Q: What does PET-OMat-S (machine-learned potential) give for Nb6Mo5Ti (space group #71)?
A: The bulk modulus is 194 GPa.

Q: What does rVV10 give for C10Br8N2 (space group #14) (P = 1 GPa)?
A: The mean electron mass is 1.72 m_e.

Task: estimate the r2SCAN result for Ba2CaS3 (space group #164).
Answer: density 3.842 g/cm³, mean distance to the nearest neighbour 3.062 Å, lattice constant a 4.364 Å, lattice constant c 10.77 Å and mean distance from the Ca site to its 6 nearest neighbours 2.957 Å

Q: What does PBEsol give for RhCo3Ag3Au (space group #115)?
A: The volume is 14.0 Å³/atom.

Q: What does HSE06 give for UMn2 (space group #74)?
A: The density of states within about 0.2 eV of the Fermi level is 0.937 states/eV per atom.

Q: What does PBEsol give for RbTlCu2H4 (space group #216) (constrained to the RbKCu2H4 lattice)?
A: The mean electron mass is 0.39 m_e.

Task: estimate the r2SCAN result for NbTiCo10 (space group #149) (P = 1.5 GPa) (remark: doubtful).
Answer: density of states within about 0.4 eV of the Fermi level 0.992 states/eV per atom, spin polarisation near the Fermi level -59.53 % and largest spin moment on one atom 1.661 μB

Q: What does HSE06 give for Sc5Au3 (space group #123)?
A: The computed band gap is 0.00 eV.

Task: estimate the r2SCAN result for Pt7Ni (space group #225) (uniaxial strain ∥ [111]: -2%).
Answer: net moment 0.39 μB/atom

Task: estimate the HSE06 result for Hf4C3S (space group #65).
Answer: density of states within about 0.2 eV of the Fermi level 0.188 states/eV per atom

Q: What does r2SCAN give for Ti5TaRu6 (space group #65) (constrained to the Ti5TaCo6 lattice)?
A: The density of states within about 0.4 eV of the Fermi level is 0.347 states/eV per atom.

Q: What does HSE06 give for Pb4Fe3O8Cl (space group P4/mmm) (at 3 GPa)?
A: The largest spin moment on one atom is 4.278 μB.
Measurements on Pb4Fe3O8Cl (P4/mmm) find an ordered moment of 3.94 μB (for Fe, at 10 K, by neutron diffraction, on a powder).